First-principles data

LDA gives Li2ScYS4 (space group C2/m) (on the lattice of Li2ScBiS4) (remark: doubtful) an average electron effective mass of 0.55 m₀. PET-OMat-S (machine-learned potential) gives thallium gallium diselenide (TlGaSe2) (space group I222) (+3% uniaxial strain along [010]) an E(ε) − E(0) of 2.069 meV atom⁻¹ and a σ_uniaxial (tensile > 0) of 0.770 GPa. rigid-ion Morse (force field) gives ordered Mg0.5Zn0.5O (space group Cm) (+1.5% uniaxial strain along [001]) an E(ε) − E(0) of 0.850 meV atom⁻¹ and a σ_uniaxial (tensile > 0) of 1.552 GPa. r2SCAN predicts that MoCl6 (space group Im-3m) has a m_h* (harmonic average over directions) of 3.232 m₀. revTPSS gives HfSiCSn (space group Pmm2) (remark: doubtful: it includes the strain energy of another functional's geometry) a formation energy from the elements of 0.3 eV atom⁻¹. HSE06@PBE gives a 2D sheet of indium monoselenide (InSe) a CBM depth below vacuum of 4.3 eV. PET-OMat-S (machine-learned potential) predicts that Pd2Pt2GeSi (space group P-6m2) has a volume per atom of 15 A^3/atom. PBEsol predicts that a 2D sheet of VHfS2Se2 has an a of 3.456 Å, a lattice constant b of 6.002 Å, an average nearest-neighbor distance of 2.446 Å, an out-of-plane distance between the outermost atoms of 3.100 Å, a d_min(Hf–first shell) of 2.475 Å and a longest Hf bond length in the first coordination shell of 2.655 Å. PBEsol predicts that HfGeSi2O8 (space group Pm) has a m_h* (harmonic average over directions) of 1.583 m₀. PW91 gives PbCdS2 (space group P3m1) a calculated minimum direct band gap of 1.822 eV. As measured, CuInTe2 (I-42d) has a volume of 29.33 Å³/atom (diffraction). PBEsol predicts that copper indium telluride (CuInTe2) (space group P4/mmm) has a volume per atom of 24 A^3/atom. r2SCAN predicts that La2AgInSb4 (space group P-4m2) has a volume per atom of 28 A^3/atom.